First-principles data

[r2SCAN] K2 Li1 O4 V1 (P21/c, no. 14): modulus of rigidity = 11 GPa, Young's modulus E = 31 GPa
[r2SCAN] AgWO3 (Pm-3m): modulus of rigidity = 78 GPa, Young's modulus E = 213 GPa
[PBEsol] Mo1 N2 Sc1 (P63/mmc, no. 194): modulus of rigidity = 121 GPa, Young's modulus E = 319 GPa
[r2SCAN+D4] C1 Hf2 I2 (P-3m1, no. 164): modulus of rigidity = 32 GPa, Young's modulus E = 79 GPa
[r2SCAN+U] Ag1 O6 Te1 V1 (Cc, no. 9): modulus of rigidity = 63 GPa, Young's modulus E = 160 GPa
[r2SCAN+rVV10] As1 Sb1 Zn2 (P212121, no. 19): modulus of rigidity = 38 GPa, Young's modulus E = 96 GPa
[PBEsol] Bi2 La4 Sb1 (I-42d, no. 122): modulus of rigidity = 28 GPa, Young's modulus E = 73 GPa
[r2SCAN] AuCu3-type lanthanum tristannide: modulus of rigidity = 28 GPa, Young's modulus E = 73 GPa [experimental value: Young's modulus 64 GPa (nanoindentation)]
[PBEsol] Zr2Zn (I4/mmm): modulus of rigidity = 34 GPa, Young's modulus E = 93 GPa
[r2SCAN] Co1 Zn1 (C2221, no. 20): modulus of rigidity = 57 GPa, Young's modulus E = 151 GPa
[r2SCAN] Br1 K3 S1 Se1 Te1 (Pm, no. 6): modulus of rigidity = 6 GPa, Young's modulus E = 15 GPa
[r2SCAN+U+rVV10] LiCuO2 (C2/m): modulus of rigidity = 53 GPa, Young's modulus E = 134 GPa
[r2SCAN] B2PN (I-42d): modulus of rigidity = 235 GPa, Young's modulus E = 533 GPa
[r2SCAN] Er7In9O24 (R-3): modulus of rigidity = 62 GPa, Young's modulus E = 165 GPa
[r2SCAN] Be3 In2 Te4 (I-4m2, no. 119): modulus of rigidity = 23 GPa, Young's modulus E = 58 GPa
[r2SCAN] N1 Nb1 Ru1 (P4/nmm, no. 129): modulus of rigidity = 155 GPa, Young's modulus E = 397 GPa